Crystal  Space group  Functional  Result  measured
ordered Cs0.5Rb0.5Cl  P4/mmm  DFT-HSE06  calculated band gap 6.6 eV  -
manganese phosphide (MnP)  P63/mmc  DFT-r2SCAN  calculated band gap 0.0 eV  MnP (Pnma): band gap = 0 eV (a metal, no gap)
intermetallic RbZn2Bi2  I4/mmm  r2SCAN+rVV10, for the best-conducting or the mean polarisation  energy of the lowest plasmon for the best-conducting or the mean polarisation 1.65 eV  -
3R-AgGaO2  -  r2SCAN+rVV10  density 7.35 g/cm³; cohesive energy 4.44 eV/atom  -
ordered PtSe0.5S1.5  P63mc  r2SCAN+rVV10  volume 20 Å³/atom  -
AgBrTe4Zn4  Cm  the Wannier-Mott model (on r2SCAN's masses and permittivity)  radius of the exciton by the Wannier-Mott model 39.9 Å; binding energy of the exciton by the Wannier-Mott model 0.026 eV  -
hexagonal AlO3Y  -  an independent-particle absorption spectrum (r2SCAN, shifted to HSE06's gap)  electronic permittivity by independent particles 3.36; long-wave birefringence by independent particles 0.045; long-wave refractive index by independent particles 1.83; birefringence at 589 nm, if that lies below the direct gap 0.046; refractive index at 589 nm, if that lies below the direct gap 1.86; spread of the onset of absorption between polarisations 0.58 eV  AlO3Y (Pnma): size of the birefringence = 0.017 (single crystal, at 589 nm); AlO3Y (orthorhombic distorted perovskite (Pbnm), Pnma): electronic permittivity = 3.7 (single crystal, along c, 300 K, spectroscopic ellipsometry); AlO3Y (orthorhombic, Pnma): refractive index = 1.938 (single crystal, at 589 nm, birefringent)
lithium barium cadmium phosphide (Li3BaCd2P3)  P63/mmc  r2SCAN+rVV10  net magnetic moment 0.0 μB/atom  -
lithium cobalt silicide (LiCoSi4)  I4/mcm  DFT-r2SCAN  density 3.91 g/cm³; energy above competing phases 152 meV/atom; cohesive energy 4.28 eV/atom; states at Fermi level 0.11 per eV per atom  -
calcium lanthanum antimonide (Ca2La2Sb3)  I213  DFT-r2SCAN  largest atomic moment 0.20 μB; magnetisation 0.05 T; size of the spin polarisation at Fermi level 80 %; lead of parallel spins over the best other order 10 meV per magnetic atom  -
lanthanum tin antimonide (La6SnSb)  Fm-3m  r2SCAN+rVV10  volume 31 Å³/atom  -
cesium cobalt titanium oxide (CsCoTiO4)  P21/m  r2SCAN+rVV10  volume 14 Å³/atom  -